| Compound | Symmetry | experimental value | Functional | Remark | Theoretical E_gap [eV] |
|---|---|---|---|---|---|
| Ba2YNbO6 | Pn-3 | Ba2YNbO6 (Fm-3m): band gap 3.8 eV (powder, diffuse reflectance) | HSE | - | 4.50 |
| TlIn2TiI6 | P1 | - | HSE | - | 1.82 |
| Ca2MgSbN | P4/mmm | - | HSE | - | 0.00 |
| Cs3Dy2YS6 | C2/m | - | HSE | 4f levels left out | 3.02 |
| AuSbS | P213 | - | HSE | - | 0.00 |
| YZn3As3 | Ama2 | - | r²SCAN | - | 0.49 |
| K2AgU2Se6 | C2/m | - | HSE | - | 0.47 |
| GeAs2 (germanium diarsenide) | Pbam | band gap 1.06 eV (orthorhombic GeAs2 type) | r2SCAN+rVV10 | - | 0.94 |